Simulation summary

RbK2Bi2InS6 (P-3m1) by HSE → calculated least direct gap 2.60 eV
zinc-blende GeSi (F-43m) by G0W0 with spin-orbit coupling → calculated band gap 1.16 eV [experimental value: Si0.5Ge0.5 (alloy, amorphous): optical gap = 1.43 eV (film, hydrogenated a-Si,Ge:H, about 50 at.% Ge, magnetron sputtered, Tauc plot)]
tetragonal zinc aluminum sulfide (I-4, #82) by r²SCAN → net moment 0.00 μB per atom
Na3AlNb2O6 (R-3m), (10-14) surface by r²SCAN → surface energy 1.38 J/m²
trigonal Ta2AgB3 (P-3m1, #164) by r2SCAN+rVV10 → bulk modulus 221 GPa
monoclinic Sc14TiS18 (C2/m, #12) by r²SCAN → net moment 0.00 μB per atom
hexagonal CuIn (P6/mmm, #191) by r2SCAN+rVV10 → shear modulus 39 GPa, Young's modulus 102 GPa
cubic LiY3S4 (Pm-3m, #221) by r²SCAN → energy of formation -2.23 eV per atom
rhombohedral Bi6PoO12 (R-3, #148), temperature: 900, bands: hse06, carriers: electrons, doping: 19 by AMSET without the carriers' screening of phonons (r2SCAN's bands fitted to HSE06's, with spin-orbit coupling) → mobility of electrons at 900 K by AMSET 0.0 cm²/(V s), mobility of electrons at 900 K by AMSET along the second-best axis 0.0 cm²/(V s), share of polar phonons in the pure crystal's scattering of electrons at 900 K 90 %, rate at which polar phonons scatter electrons in the pure crystal at 900 K 1282.8 per ps, mobility with 10¹⁹ electrons per cm³ at 900 K by AMSET 0.0 cm²/(V s), conductivity with 10¹⁹ electrons per cm³ at 900 K by AMSET 0.00 S/cm
Hf5BN4 (I4/m), (110) surface by r²SCAN → surface energy 2.14 J/m²
orthorhombic BaB6O4N4 (Pmna, #53), non-spin-polarized by HSE → calculated least direct gap 4.74 eV, density 3.10 g/cm³
rhombohedral AlRhO3 (R3c, #161) by HSE → calculated band gap 3.61 eV
Al2WSiON4 (P63mc) by r2SCAN+rVV10 → energy of formation -1.59 eV per atom
tetragonal Ba2SnSbO6 (I4/mmm, #139), (103) face by r2SCAN+rVV10 → surface energy 1.12 J/m²
rhombohedral Pb4Hf3TiO12 (R3, #146) by r²SCAN → density 9.65 g/cm³, cohesive energy 6.15 eV/atom
A15 Ta3Ge, (310) face by r²SCAN → work function 4.03 eV
monoclinic Ba5YO6 (C2/m, #12), (131) face by r²SCAN → surface energy 0.38 J/m²
C14 TiMn2 by r²SCAN → density 6.16 g/cm³, energy above competing phases -46 meV/atom, cohesive energy 3.85 eV/atom, states at Fermi level 0.56 per eV per atom
rhombohedral CaGe3Te4 (R3m, #160), temperature: 300 by Boltzmann equation in PET-MAD, on a structure that the potential relaxed and DFT didn't → mean lattice thermal conductivity at 300 K by the Boltzmann equation in a learned potential 2.67 W/(m K), lattice thermal conductivity in its best direction at 300 K by the Boltzmann equation in a learned potential 2.82 W/(m K), lattice thermal conductivity in its worst direction at 300 K by the Boltzmann equation in a learned potential 2.37 W/(m K), ratio of the best direction's lattice thermal conductivity to the worst's at 300 K by the Boltzmann equation in a learned potential 1.19, mean lattice thermal conductivity with one isotope of each element at 300 K by the Boltzmann equation in a learned potential 2.72 W/(m K), mean width of the phonons, as a share of their frequency, at 300 K by the Boltzmann equation in a learned potential 1.84 %
ZrSiO4 (I41/amd) by first-order quasi-harmonic phonons in HSE06 (with r2SCAN's k-mesh correction) → volume at 300 K with vibrations by HSE06 10.97 Å³ per atom, share of the positive part of the expansion at 300 K that modes with a negative Grüneisen parameter cancel, by HSE06 14 % [experimental value: volume = 10.88 Å³/atom (diffraction)]
orthorhombic ScSbSe2S (Pnma, #62) by r²SCAN → volume 26.2 Å³ per atom
Sm2BiTe (R-3m) by r²SCAN → shear modulus 34 GPa, Young's modulus 86 GPa
AuCu3-type YbSn3 by r²SCAN → net moment 0.00 μB per atom
orthorhombic WFeB (Pnma, #62) by r²SCAN → volume 10.5 Å³ per atom